Computed values

* Li2PbGeSe2S2 (space group No. 42): r2SCAN volume 22 Å³ per atom
* silicon monophosphide (space group No. 164), +2% biaxial strain in the (0001) plane, other dimensions held: optB88-vdW total energy per atom referenced to zero strain 10.01 meV per atom, average in-plane normal stress (+ tensile, − compressive) 3.634 GPa
* spinel cadmium indium oxide (space group No. 227): PBEsol highest Gamma-point phonon wavenumber of the calculated cell 581.2 cm⁻¹
* C54 titanium disilicide (space group No. 70), +2% biaxial strain in the (010) plane: r2SCAN a-axis length 4.877 Å, lattice parameter b 8.211 Å, unit-cell edge length c 8.688 Å, crystallographic density Dx 3.972 g cm⁻³, mean NN distance 2.574 Å, minimum first-shell coordination distance d_min of Ti 2.593 Å; vs measured: TiSi2 (Fddd): a = 4.8, b = 8.27, c = 8.55 Å (quoted from Rosenkranz and Frommeyer, on the paper's own axes); unstrained TiSi2 (Fddd): density 4.13 g/cm³ (pycnometry)
* Ta2Ti2C3 (space group No. 160): PET-MAD-S 1.6 (machine-learned potential) lowest optical-branch frequency at the BZ center (negative for an imaginary mode) 95.24 cm⁻¹
* CsScSSe (space group No. 160): PET-OMAD-S (machine-learned potential) volume 26 Å³ per atom
* Fr2K2OI2 (space group I4/mmm): LDA hole effective mass mh* harmonically averaged over directions 1.701 m0
* LiClF6 (space group R-3): PET-MAD-S 1.6 (machine-learned potential) (remark: doubtful: it relaxed to a cell whose proportions differ from the given one's by over 8%) lowest optical-branch frequency at the BZ center (negative for an imaginary mode) -114.0 cm⁻¹
* titanium digermanide (space group No. 139), on the lattice of WGe2: r2SCAN electronic density of states near the Fermi level (within about 0.2 eV) 0.801 states/eV per atom, Fermi velocity averaged over the Fermi surface 4.748 10⁵ m/s
* gamma-titanium monoaluminide, -2% uniaxial strain along [001]: HISS (remark: without LO-TO splitting) highest phonon wavenumber at q = 0 (without LO–TO splitting) 320 cm⁻¹
* HfSeTe (space group No. 156): optB88-vdW calculated E_gap 0.0 eV
* blue gold (AuIn2): r2SCAN a-axis length 6.575 Å, crystallographic density Dx 9.967 g cm⁻³, mean NN distance 2.847 Å, minimum first-shell coordination distance d_min of In 2.847 Å, longest In bond length in the first coordination shell 2.847 Å; vs measured: a = 6.502 Å (fluorite), density 10.3 g/cm³
* lithium hexafluorogermanate (space group No. 162): HSE06 calculated direct gap Eg,dir 8.847 eV
* Ti2Mo2GeSi (space group No. 99): r2SCAN crystallographic density Dx 6.849 g cm⁻³, mean NN distance 2.577 Å, a-axis length 3.660 Å, unit-cell edge length c 7.028 Å, average of the 8 shortest interatomic distances from the Mo site 2.634 Å
* Na4ZnAs2 (space group No. 166), -0.8% biaxial strain in the (0001) plane: HSE06 a-axis length 5.067 Å, unit-cell edge length c 25.36 Å, crystallographic density Dx 2.713 g cm⁻³, mean NN distance 2.693 Å, minimum first-shell coordination distance d_min of As 2.301 Å, longest As bond length in the first coordination shell 2.301 Å
* NiNb (space group No. 11), on the lattice of NiHf: AM05 calculated E_gap 0.0 eV